Calculated properties

DFT-PBEsol predicts that AgAu2Pt in F-43m (on the lattice of AgAu2In) (remark: without LO-TO splitting) has a highest phonon wavenumber at q = 0 (without LO–TO splitting) of 129 cm^-1.
PET-MAD-S 1.6 (machine-learned potential) predicts that AlMoC in P31m (remark: without LO-TO splitting) has a highest phonon wavenumber at q = 0 (without LO–TO splitting) of 701 cm^-1.
MACE-MPA-0 (machine-learned potential) gives monoclinic MoNbTiSi6 in P2 (remark: without LO-TO splitting) a highest phonon wavenumber at q = 0 (without LO–TO splitting) of 409 cm^-1.
rVV10 gives trigonal ordered MoS1.5Se0.5 in P3m1 (remark: without LO-TO splitting) a highest phonon wavenumber at q = 0 (without LO–TO splitting) of 377 cm^-1.
DFT-PBE gives tetragonal HfTiCN in P4/mmm (remark: without LO-TO splitting) a highest phonon wavenumber at q = 0 (without LO–TO splitting) of 620 cm^-1.
MACE-MPA-0 (machine-learned potential) predicts that PdPtMn2 in F-43m (remark: not the ground state; without LO-TO splitting) has a highest phonon wavenumber at q = 0 (without LO–TO splitting) of 188 cm^-1.
MACE-MPA-0 (machine-learned potential) gives KCu3VS4 in P-43m (remark: without LO-TO splitting) a highest phonon wavenumber at q = 0 (without LO–TO splitting) of 440 cm^-1.
MACE-MPA-0 (machine-learned potential) predicts that tetragonal TiBa2Te4 in I4/mmm (remark: without LO-TO splitting) has a highest phonon wavenumber at q = 0 (without LO–TO splitting) of 165 cm^-1.
DFT-r2SCAN predicts that tetragonal Os2ThSi2 in I4/mmm (uniaxial ε_[001] = +3%, ε⊥ = 0) (remark: without LO-TO splitting) has a highest phonon wavenumber at q = 0 (without LO–TO splitting) of 386 cm^-1.
MACE-MPA-0 (machine-learned potential) predicts that trigonal AlGa2BN2As2 in P3m1 (remark: without LO-TO splitting) has a highest phonon wavenumber at q = 0 (without LO–TO splitting) of 581 cm^-1.
MACE-MPA-0 (machine-learned potential) predicts that trigonal ordered CuTe0.5Se0.5 in P3m1 (remark: without LO-TO splitting) has a highest phonon wavenumber at q = 0 (without LO–TO splitting) of 214 cm^-1.
SevenNet-l3i5 (machine-learned potential) gives VW2N3 in R32 (remark: without LO-TO splitting) a highest phonon wavenumber at q = 0 (without LO–TO splitting) of 509 cm^-1.
SevenNet-l3i5 (machine-learned potential) predicts that monoclinic ordered Hf0.4Zr0.6O2 in C2/m (remark: without LO-TO splitting) has a highest phonon wavenumber at q = 0 (without LO–TO splitting) of 628 cm^-1.
DFT-PBE gives wurtzite BN (remark: without LO-TO splitting) a highest phonon wavenumber at q = 0 (without LO–TO splitting) of 1111 cm^-1. In the lab, BN (hexagonal layered (h-BN), P63/mmc) shows a highest zone-centre phonon of 1365 cm⁻¹ (powder, Raman spectroscopy).
DFT-PBE gives Cu2InAlO4 in P-3m1 (on the lattice of Cu2GaAlO4) (remark: without LO-TO splitting) a highest phonon wavenumber at q = 0 (without LO–TO splitting) of 826 cm^-1.
PET-OMat-S (machine-learned potential) predicts that Al2AsSb in Pmn21 (on the lattice of Ga2AsSb) (remark: without LO-TO splitting) has a highest phonon wavenumber at q = 0 (without LO–TO splitting) of 353 cm^-1.
PET-OMAD-S (machine-learned potential) gives CdZnO2 in P3m1 (-2.4% biaxial strain in the (0001) plane) (remark: without LO-TO splitting) a highest phonon wavenumber at q = 0 (without LO–TO splitting) of 554 cm^-1.
PET-OMAD-S (machine-learned potential) predicts that cubic NiSi2 in Fm-3m (uniaxial strain ε = -2% along [111]) (remark: without LO-TO splitting) has a highest phonon wavenumber at q = 0 (without LO–TO splitting) of 335 cm^-1.
DFT-PBEsol predicts that anatase-type SnO2 (remark: without LO-TO splitting) has a highest phonon wavenumber at q = 0 (without LO–TO splitting) of 724 cm^-1. In the lab, SnO2 (rutile (cassiterite), P42/mnm) shows a highest zone-centre phonon of 773 cm⁻¹ (Raman).
PBE+U+D3(BJ)-ATM predicts that trigonal AlCu2ScO4 in P-3m1 (remark: without LO-TO splitting) has a highest phonon wavenumber at q = 0 (without LO–TO splitting) of 743 cm^-1.
EAM (force field) predicts that orthorhombic CuAl in Pmmn (remark: doubtful: it relaxed to a cell whose proportions differ from the given one's by over 8%; without LO-TO splitting) has a highest phonon wavenumber at q = 0 (without LO–TO splitting) of 282 cm^-1.
DFT-PBEsol predicts that a 2D sheet of TiTe2 (remark: without LO-TO splitting) has a highest phonon wavenumber at q = 0 (without LO–TO splitting) of 266 cm^-1.
PET-MAD-S 1.6+D3(BJ) (machine-learned potential) gives tetragonal SnPbBa2F8 in P4mm (remark: without LO-TO splitting) a highest phonon wavenumber at q = 0 (without LO–TO splitting) of 475 cm^-1.
SevenNet-0 (machine-learned potential) predicts that B2 TiPt in Pm-3m (remark: without LO-TO splitting) has a highest phonon wavenumber at q = 0 (without LO–TO splitting) of 80 cm^-1.